Simulation summary

ordered Cd0.75Zn0.25S0.5Te0.5 in Pmm2, #25, Te-site As (AsTe) (next to 2 Cd and 2 Zn), 1 in 8 | r2SCAN | lattice constant a 4.201 Å | lattice constant b 4.332 Å | lattice constant c 12.26 Å | mean distance from the doped site to its 4 nearest neighbours 2.502 Å | change in volume per atom -1.665 %
ZrNb2N3 in R32, C substituting for N, 4.17% C | r2SCAN | lattice constant a 5.264 Å | lattice constant c 16.66 Å | mean distance from the doped site to its 6 nearest neighbours 2.229 Å | change in volume per atom 0.210 %
MgGeN2 in I-42d, #122 | r2SCAN | lattice constant a 4.681 Å | lattice constant c 8.559 Å
Ti2WCu in P4/mmm, #123 | r2SCAN | lattice constant a 3.175 Å | lattice constant c 6.025 Å
MgCu2SiSe4 in Pmn21, Pb substituting for Cu, 1 in 8 | r2SCAN | lattice constant a 7.892 Å | lattice constant b 6.943 Å | lattice constant c 6.656 Å | mean distance from the doped site to its 4 nearest neighbours 2.928 Å | change in volume per atom 3.776 %
MgBi2O6 in P42/mnm, Au substituting for Bi, 1 in 8 | r2SCAN | lattice constant a 4.809 Å | lattice constant c 9.730 Å | mean distance from the doped site to its 6 nearest neighbours 2.017 Å | change in volume per atom -1.691 %
ScIn4AlN6 in P3m1, #156, In-site Mg (MgIn) (site 4 of 4), 1 in 16 | r2SCAN | lattice constant a 3.452 Å | lattice constant c 16.77 Å | mean distance from the doped site to its 4 nearest neighbours 2.089 Å | change in volume per atom -0.649 %
LiRhGa2 in Fm-3m, #225, Rh-site Fe (FeRh), 1 in 8 | r2SCAN | lattice constant a 5.999 Å | mean distance from the doped site to its 8 nearest neighbours 2.555 Å | change in volume per atom -0.409 %
ZnSiO3 in R3m, #160 | r2SCAN | lattice constant a 3.128 Å | lattice constant c 16.62 Å
BaMg2Au3 in P4/mmm, #123 | r2SCAN | lattice constant a 3.455 Å | lattice constant c 10.83 Å | density 9.980 g/cm³ | mean distance to the nearest neighbour 2.940 Å | mean distance from Ba to its 14 nearest neighbours 3.502 Å
TiPdGe in P31m, #157 | r2SCAN | lattice constant a 6.594 Å | lattice constant c 3.715 Å
L12 TaRh3 in Pm-3m, #221, Rh-site Cr (CrRh), 1 in 24 | r2SCAN | lattice constant a 3.866 Å | mean distance from the doped site to its 12 nearest neighbours 2.734 Å | change in volume per atom 0.170 %
ZrTiSe4 in P2/m, Bi substituting for Se (next to 2 Ti and 1 Zr), 1 in 16 | r²SCAN+D3(BJ) | lattice constant a 6.099 Å | lattice constant b 3.680 Å | lattice constant c 6.364 Å | mean distance from the doped site to its 3 nearest neighbours 2.949 Å | change in volume per atom 0.565 %
Ca2PtPd in Fm-3m, #225, Pd-site Ni (NiPd), 1 in 8 | r2SCAN | lattice constant a 6.942 Å | mean distance from the doped site to its 8 nearest neighbours 2.987 Å | change in volume per atom -0.486 %
CaPdSi in P2_1/c, #14 | r2SCAN | lattice constant a 5.898 Å | lattice constant b 5.761 Å | lattice constant c 7.756 Å
MgWPt2 in P4/mmm, #123, Mg-site Cd (CdMg), 1 in 8 | r2SCAN | lattice constant a 2.806 Å | lattice constant c 7.901 Å | mean distance from the doped site to its 12 nearest neighbours 2.844 Å | change in volume per atom 0.630 %
CoNi2Cu2Al5 in P4mm, #99, Al-site Zn (ZnAl) (next to 6 Al, 4 Co and 4 Cu), 1 in 20 | r2SCAN | lattice constant a 2.876 Å | lattice constant c 14.66 Å | mean distance from the doped site to its 14 nearest neighbours 2.674 Å | change in volume per atom -0.104 %
K2Ag2GeSe4 in Fddd, #70 | HSE06 | lattice constant a 6.687 Å | lattice constant b 14.10 Å | lattice constant c 22.00 Å | density 4.370 g/cm³ | mean distance to the nearest neighbour 2.629 Å | shortest distance between two atoms 2.370 Å; vs expt.: a = 6.613, b = 13.776, c = 21.822 Å (on the paper's own axes); K2Ag2GeSe4 (orthorhombic): density 4.56 g/cm³ (X-ray density)
MgO in Fm-3m, Lu substituting for Mg, 1 in 27 | r2SCAN | lattice constant a 4.248 Å | mean distance from the doped site to its 6 nearest neighbours 2.182 Å | change in volume per atom 3.846 %
Sc2Mn2O7 in Fd-3m | r2SCAN | lattice constant a 9.576 Å; vs expt.: a = 9.597 Å (powder X-ray diffraction)
Cu2In2S3Te in C2 | r2SCAN | lattice constant a 12.78 Å | lattice constant b 5.714 Å | lattice constant c 5.682 Å
ordered Ga0.8Al0.2As in Cm, #8 | r2SCAN | lattice constant a 6.943 Å | lattice constant b 20.05 Å | lattice constant c 4.009 Å
Cu2ZnSnS4 in I-42m, #121, Cu-site Pd (PdCu), 1 in 10 | r2SCAN | lattice constant a 5.405 Å | lattice constant c 10.93 Å | mean distance from the doped site to its 4 nearest neighbours 2.394 Å | change in volume per atom 0.696 %
Ni2Cu3Al5 in Cm, #8 | r2SCAN | lattice constant a 11.81 Å | lattice constant b 4.000 Å | lattice constant c 6.681 Å | density 5.569 g/cm³ | mean distance to the nearest neighbour 2.429 Å | β of the conventional cell 123.2 °
In7Al28As13SSb21 in R3 | r2SCAN | lattice constant a 11.35 Å | lattice constant c 52.40 Å
Na3Ba3AsSb2 in P-62m, #189 | r2SCAN | lattice constant a 8.419 Å | lattice constant c 4.981 Å
YAuSi in P-62m | r2SCAN | lattice constant a 6.994 Å | lattice constant c 4.164 Å | density 8.866 g/cm³ | mean distance to the nearest neighbour 2.723 Å | shortest distance between two atoms 2.614 Å
Pt2PdNi5 in R3m, Co substituting for Ni (site 4 of 5), 20% Co | PBEsol | lattice constant a 2.629 Å | lattice constant c 49.70 Å | mean distance from the doped site to its 12 nearest neighbours 2.570 Å | change in volume per atom 0.053 %
Zr2TiGa2 in C2/m, #12, Ti-site Ta (TaTi), 1 in 7 | r2SCAN | lattice constant a 6.978 Å | lattice constant b 8.381 Å | lattice constant c 3.923 Å | mean distance from the doped site to its 4 nearest neighbours 2.594 Å | change in volume per atom 0.056 %
D1a MoNi4 | r2SCAN | lattice constant a 5.672 Å | lattice constant c 3.520 Å | density 9.698 g/cm³ | mean distance to the nearest neighbour 2.507 Å | mean distance from Mo to its 12 nearest neighbours 2.524 Å; vs expt.: a = 5.73, c = 3.57 Å (D1a)
Hf6TiN7 in R-3m, #166, N-site O (ON) (site 2 of 4), 14.3% O | r2SCAN | lattice constant a 3.177 Å | lattice constant c 54.53 Å | mean distance from the doped site to its 6 nearest neighbours 2.330 Å | change in volume per atom 0.288 %
Ba2Cu4Zn5 in C2/m | r2SCAN | lattice constant a 12.97 Å | lattice constant b 5.490 Å | lattice constant c 7.860 Å | density 6.380 g/cm³ | mean distance to the nearest neighbour 2.578 Å | β of the conventional cell 127.3 °